Simulation summary

In experiments on V2O3 (C2/c), the band gap is 0.6 eV (at an unstated temperature). When monoclinic V2O3 (vanadium oxide) in P2_1/m, No. 11 is calculated with r2SCAN+U, the computed min. direct gap is 0.66 eV. When hexagonal LiBC in P6_3/mmc, No. 194 is calculated with HSE06, the computed min. direct gap is 1.95 eV. We ran HSE06 on LuBiO3 in Pna21 and found that its computed min. direct gap is 4.47 eV. When orthorhombic RbLiZrF6 (rubidium lithium zirconium fluoride) in Cmcm, No. 63 is calculated with HSE06, the computed min. direct gap is 8.96 eV. When K2NiF4-type K2CoF4 in I4/mmm is calculated with r2SCAN+rVV10, the computed min. direct gap is 1.81 eV. We ran HSE06 on monoclinic ordered Zr0.5Ti0.5NCl in P2_1/m, No. 11 and found that its computed min. direct gap is 2.18 eV. When triclinic Ca4NiCo2O9 (calcium nickel cobalt oxide) in P1, No. 1 is calculated with r2SCAN, the computed min. direct gap is 0.77 eV. We ran r2SCAN on ZnAl2S4 in I41/a and found that its computed min. direct gap is 4.41 eV. When tetragonal Na2SrTiO4 (sodium strontium titanium oxide) in I-42m, No. 121 is calculated with HSE06, the computed min. direct gap is 6.05 eV. When tetragonal Lu3O4Cl in P4/mmm, No. 123 is calculated with HSE06, the computed min. direct gap is 2.97 eV. We ran HSE06 on monoclinic BaLa2S4 (barium lanthanum sulfide) in Cc, No. 9 and found that its computed min. direct gap is 2.98 eV. When cubic K2CuSbCl6 in Fm-3m, No. 225 is calculated with HSE06, the computed min. direct gap is 2.85 eV.